CaCu5-type YNi5 by DFT (PBEsol) => density of states within about 0.4 eV of the Fermi energy 1.084 states/eV per atom, electron spin polarization in an energy window around E_F -30.11 %, largest local magnetic moment (spin contribution) 0.379 μ_B
ordered GeTe0.5Se0.5, 2D sheet by PW91 => electron affinity χ 3.39 eV
(001) TiRu2 surface (space group I41/amd, No. 141), 17.6 Å slab by DFT (PBEsol) => mean NN distance 2.616 Å, film thickness measured between the outermost atomic centers 15.61 Å, smallest interatomic separation 2.570 Å
α-caesium chloride by DFT (PBE) => electron effective mass 0.55 mₑ
Ga2AlN2As (space group P3m1), neutral As vacancy, 24-atom cell, from the pure elements by DFT (r2SCAN) (remark: doubtful: it includes the strain energy of another functional's geometry) => defect formation energy -1.00 eV
ScBiSb2Te6 (space group Cm, No. 8), 2D sheet, 1-layer slab by hybrid DFT (HSE06) => calculated minimum direct band gap 1.567 eV
(0001) Pt2Bi3Sb surface (space group R-3, No. 148), 7.9 Å slab by DFT (PBEsol) => workfunction 4.14 eV
(10-10) wurtzite gallium(III) phosphide surface (space group P63mc, No. 186), 10.1 Å slab by revPBE => E_vac − E_VBM 5.25 eV; vs experimental value: GaP (F-43m): ionisation energy 5.83 eV (photothreshold)
Be4NiSi (space group F-43m, No. 216), neutral point defect Be_Ni, vs. pure elements, 24 atoms/cell by DFT (PBEsol) => defect formation energy 2.15 eV
4H-gallium(II) selenide, 2D sheet, 1-layer slab by PBEsol+D3(BJ) => E_vac − E_VBM 5.91 eV; vs experimental value: GaSe (P-6m2): ionisation energy 5.4 eV (ultraviolet photoemission in ultrahigh vacuum)
orthorhombic barium titanium oxide, neutral point defect V_O (next to 1 Ti), biaxially strained by -1.6% in the (001) plane, supercell of 30 atoms, pure-element chemical potentials by DFT (PBEsol) => defect formation energy 5.35 eV
HfTiO4 (space group P2/c) by HSEsol => calculated electronic band gap 4.37 eV; vs experimental value: HfTiO4 (orthorhombic, Pbcn): optical gap 3.42 eV (film, annealed, indirect allowed transition, XPS Hf:Ti 0.38:0.62, optical absorption)
carbon, point defect P_C in a sheet, 1/32 substitution by DFT (PBEsol) => electron affinity χ 4.29 eV
AgCuAl3 (space group P3m1), (11-20) surface, 4.2 Å film by DFT (r2SCAN) => workfunction 4.47 eV
PtNi2Cu2Al5 (space group P3m1, No. 156) by EAM (force field) (remark: without LO-TO splitting) => ω_max(Γ) 328 cm^-1
Zr2SnSiO8 (space group I-4m2) by DFT (PBE) => c13 131.5 GPa, c33 389.5 GPa, c44 49.70 GPa, Voigt-Reuss-Hill Poisson ratio ν_VRH 0.347, polycrystalline longitudinal sound velocity 7.283 km s⁻¹, isotropic aggregate V_S 3.525 km s⁻¹
MgH2MoO5 (space group P-1, No. 2), neutral point defect V_Mg, 36-atom host supercell by HSE06@PBE => calculated largest energy gap near the Fermi level 5.323 eV, calculated energy separation between the highest filled and lowest empty states 5.323 eV
1T-hafnium disulphide (space group P-3m1, No. 164), 2D sheet, 1-layer slab by SevenNet-0+D3(BJ) (machine-learned potential) => cleavage energy E_cl 0.42 J/m²
Al2PAs (space group P-4m2), Se substituting for As, 1 in 8 by rev-vdW-DF2 => energy of substitution 0.40 eV
ilmenite zinc tin trioxide by hybrid DFT (HSE06) => calculated electronic band gap 3.28 eV; vs experimental value: band gap 3.7 eV (powder, optical absorption)
(001) rock-salt niobium(IV) carbide surface (space group Fm-3m, No. 225), 4.4 Å slab by DFT (PBEsol) => density of states within about 0.2 eV of the Fermi energy 0.364 states/eV per atom
TaNbCN (space group P3m1), neutral Ta vacancy, 36-atom cell by DFT (PBEsol) => mean outward NN displacement Δr around the defect 0.132 Å, maximum atomic displacement in the host lattice 0.249 Å
NbWS4 (space group Cm, No. 8), 2D sheet, 1-layer slab by PBE+D3(BJ) => workfunction 5.84 eV
CsKAgInCl6 (space group F-43m, No. 216) by PET-OMAD-S (machine-learned potential) (remark: doubtful: the cell and its end members may not have kept one structure) => formation energy referenced to the Fm-3m phases of Cs2AgInCl6 and K2AgInCl6 0.998 meV/atom